DFT results

In3GaP4 (Cm, no. 8), (010) slab, 10.2 Å thick film / DFT-r2SCAN / theoretical E_g 1.36 eV; vs experiment: In0.75Ga0.25P (P63mc): band gap 1.6 eV (nanostructure, 10 K, photoluminescence assigned to band-to-band emission)
Sn3S2Se4 (Cm, no. 8) / HSE06@PBE / theoretical E_g 1.23 eV
InAlN2 (R3m), (11-20) surface, 10.0 Å film / PBEsol+D3 / theoretical E_g 0.88 eV; vs experiment: Al0.5In0.5N (alloy, wurtzite, P63mc): optical gap 2.56 eV (film, sputtered on sapphire, degenerate n-type 10^20-10^21 cm-3, Burstein-Moss shifted)
RuGe (Pm-3m, no. 221), (110) slab, 4.3 Å thick film / DFT-HSE06 / theoretical E_g 0.00 eV; vs experiment: bulk RuGe (B20 cubic, P213): band gap 0.15 eV (ceramic, electrical resistivity)
Ca3CdC4O12 (P-1) / DFT-PBE / theoretical E_g 3.91 eV
BaAgAs (P6_3/mmc, no. 194), (11-20) slab, 9.1 Å thick film / HSE06+D3(BJ) / theoretical E_g 0.97 eV
tetragonal SrRuO3 (I4/mcm, no. 140) / DFT-HSE06 / theoretical E_g 0.00 eV; vs experiment: SrRuO3 (Pnma): band gap 0 eV (a metal, no gap)
CdZn3S4 (P3m1), (11-20) surface, 3.9 Å film / DFT-PBE / theoretical E_g 2.68 eV; vs experiment: Cd0.25Zn0.75S (alloy, P63mc): band gap 3.2 eV (film, optical absorption)
zinc-blende GaN (F-43m), (110) surface, 6.4 Å film / PBE0@PBE / theoretical E_g 3.33 eV; vs experiment: bulk GaN (zincblende, F-43m): band gap 3.3 eV (low temperature)
t-HfO2, (100) slab, 9.0 Å thick film / rVV10 / theoretical E_g 2.97 eV; vs experiment: bulk HfO2 (phase not stated): band gap 5.65 eV (300 K)
In4Al2P5As (Pm, no. 6) / HSE06@PBE / theoretical E_g 1.83 eV
spinel CuTi2S4 (Fd-3m, no. 227) / DFT-PBEsol / theoretical E_g 0.00 eV; vs experiment: band gap 0 eV (spinel, metallic, no gap)